AlB3P4 (Pmm2, #25) | GFN1-xTB (tight binding) | volume 18.8 Å³ per atom
Co3Ni3Sb2 (P4mm), +1% uniaxial strain along [100] | DFT (PBEsol) | density of states within about 0.2 eV of the Fermi level 0.757 states/eV per atom | spin polarisation near the Fermi level -22.63 % | largest spin moment on one atom 0.555 μB | energy relative to the unstrained cell 0.848 meV/atom | uniaxial stress, positive in tension 2.218 GPa
NbSn2STe4Se, free-standing 2D crystal | revPBE | work function 4.71 eV
WMo3S8 (P-6m2), -1% biaxial strain in the (0001) plane | HSE06@PBE | theoretical band gap 1.29 eV
Hf2TiNbN4 (Imma, #74), Imma configuration, 62% heteroatomic pairs | TPSS (remark: doubtful: it includes the strain energy of another functional's geometry) | formation energy -1.64 eV per atom
MgZnTe2 (P-4m2, #115) | DFT-LDA | formation energy -0.51 eV per atom
In2AuGaP4 (Pmm2, #25) | DFT (PBEsol) | formation energy -0.08 eV per atom
wurtzite gallium(III) arsenide | DFT (PBE) | lattice constant a 4.053 Å | lattice constant c 6.681 Å | density 5.054 g/cm³ | mean distance to the nearest neighbour 2.487 Å [lab value: a = 3.989, c = 6.564 Å (powder); GaAs (F-43m): density = 5.3 g/cm³ (298 K)]
YScAlN3 (P3m1, #156), +1.2% strain applied along the [1-100] axis | GW (G0W0@LDA) | theoretical smallest direct gap 2.375 eV
BaSrPb6 (Fm-3m, #225) | r2SCAN meta-GGA | formation energy -0.46 eV per atom
Ga4Br7 (R-3m, #166) | PET-MAD-S 1.6 (machine-learned potential) | volume 32.2 Å³ per atom
BaCaZr2O6 (I-42m) | DFT-LDA | mean electron effective mass 0.94 electron masses